Computed values

La2CoCuSb4 (P-4m2) | DFT-LDA (remark: doubtful: it includes the strain energy of another functional's geometry) | formation energy per atom: -0.68 eV per atom
theta-CuGa2 (P4/mmm), biaxially strained by +4.5% in the (001) plane | PET-OMat-S (machine-learned potential) (remark: without LO-TO splitting) | highest-frequency Γ mode without LO–TO splitting: 222 cm⁻¹
ZrSeTe, nanosheet, uniaxial strain of -1% in the sheet plane, transverse to the shortest primitive vector | GGA-PBEsol | average distance from each atom to its closest neighbor: 2.730 Å | thickness excluding van der Waals radii: 3.402 Å | distance from tellurium to the closest atom in its first coordination shell: 2.892 Å | longest Te bond length in the first coordination shell: 2.899 Å | lateral strain ε_lat (in-plane): 0.137 %
Bi2InSbTe6, nanosheet | GGA-PBE (remark: doubtful) | ionization energy: 5.13 eV
Mo3ReS4Se4 (P3m1), biaxially strained by -1% in the (0001) plane | GFN1-xTB (tight binding) (remark: doubtful: it relaxed to a cell whose proportions differ from the given one's by over 8%) | volume: 18.4 Å3/atom
Cd5ZnSSe5 (Cm), uniaxial strain ε = +1.2% along [010] | r²SCAN | mh* (harmonic average over directions): 0.291 m₀ | strain energy: 0.502 meV atom⁻¹ | uniaxial stress (+ tensile, − compressive): 0.564 GPa
InScN2 (P3m1) | PET-OMAD-S (machine-learned potential) | formation energy per atom: -0.89 eV per atom
VW3CN3 (P3m1) | PET-OMat-S (machine-learned potential) | volume: 10.1 Å3/atom
RhCo (Pm-3m) | WC+SOC | DOS within ~0.2 eV of EF: 1.570 states/eV per atom | average Fermi velocity: 2.810 10⁵ m/s | maximum local spin moment: 2.096 Bohr magnetons
HgBi2 (P21/c), at the lattice parameters of RhBi2 | r2SCAN+rVV10 | DOS within ~0.4 eV of EF: 0.449 states/eV per atom
ordered Mg0.4Zn0.6O (I-4m2), pressure: 3 GPa | rigid-ion Morse (force field) | volume: 11.6 Å3/atom
CoAlO3 (R-3), pressure: 3 GPa | GGA-PBEsol | volume: 8.4 Å3/atom
Eu2Ir4AlSi4 (Cmcm) | PBE+U | lattice parameter along the a axis: 10.91 Å | unit cell dimension b: 6.762 Å | length of lattice vector c: 11.22 Å
ordered Ge2.5Sn0.5N4 (Pm), biaxially strained by +1% in the (100) plane | HSE | computed smallest direct gap: 2.617 eV
PbTiBr6 (P312) | vdW-DF-C09 | volume: 31.3 Å3/atom
ordered In0.5GaAl0.5S3 (R3) | MACE-MPA-0 (machine-learned potential) | second-order elastic constant C44: 12.73 GPa | isotropic Poisson ratio (VRH): 0.378 | longitudinal wave velocity of the polycrystalline aggregate: 5.144 km/s | transverse wave speed cT in a polycrystalline solid: 2.279 km/s | Debye temperature ΘD from the average sound velocity: 284.8 K
Hf3Mo3C2N4 (P-3m1) | r2SCAN+D3(BJ)-ATM | computed energy band gap: 0.00 eV
fcc Pd | r²SCAN | volume: 15.1 Å3/atom; vs measured: volume = 14.75 Å³/atom (diffraction)
B8 FeO, uniaxial strain ε = +1.5% along [11-20] | DFT-LDA | total magnetic moment per atom: 0.00 μB/atom
rutile NbO2 | MACE-MPA-0 (machine-learned potential) | volume: 12.2 Å3/atom; vs measured: NbO2 (I41/a): volume = 11.59 Å³/atom (diffraction)
RuCo (Pm-3m) | SevenNet-l3i5 (machine-learned potential) (remark: doubtful: the cell is unstable against strain in DFT) | B0: 262 GPa
Si2CGe (P3m1), +3% biaxial strain in the (0001) plane, other dimensions held | GGA-PBE | average distance from each atom to its closest neighbor: 2.088 Å | distance from germanium to the closest atom in its first coordination shell: 2.303 Å | longest Ge bond length in the first coordination shell: 2.429 Å
tetragonal WO3 (P4/nmm), uniaxial strain ε = +1% along [110] | GGA-PBEsol | lattice parameter along the a axis: 5.367 Å | length of lattice vector c: 3.897 Å | density ρ: 6.861 g cm⁻³ | average distance from each atom to its closest neighbor: 1.843 Å | distance from tungsten to the closest atom in its first coordination shell: 1.777 Å | longest W bond length in the first coordination shell: 2.120 Å; vs measured: unstrained WO3 (P4/nmm): a = 5.303, c = 3.935 Å (diffraction); unstrained WO3 (monoclinic, P21/c): density = 7.2 g/cm³
Al4HfTiC5 (R3m) | MACE-MPA-0 (machine-learned potential) | frequency of the lowest Γ-point optical mode (negative values denote imaginary frequencies): 92.04 cm⁻¹
ordered Si0.5Ge0.5 (Cm) | r²SCAN | volume: 21.4 Å3/atom
NbMo2Si6 (C2/m) | GGA-PBE | average of the 10 shortest interatomic distances from the Mo site: 2.641 Å
Mn3Sn (P63/mmc), biaxially strained by -1% in the (0001) plane | GGA-PBEsol | lattice strain perpendicular to the (0001) planes: 0.560 %
Cs2VPbCl6 (Fm-3m) | GGA-PBEsol | formation energy per atom: -1.55 eV per atom
MnFe3Pt2Pd2 (Pmmm) | GGA-PBEsol | total magnetic moment per atom: 1.69 μB/atom
InGaSe2, sheet, +1.5% biaxial strain in its plane | LAK (remark: doubtful) | electron affinity χ: 4.59 eV
PbCdS2 (R3m), on the lattice of PbCdSe2 | GGA-PBE | average distance from each atom to its closest neighbor: 2.740 Å | mean distance between the S site and its first-shell neighbors: 2.760 Å
K2VSbO6 (Fm-3m), at 9 GPa | GGA-PBE (remark: doubtful) | static k value: 45.0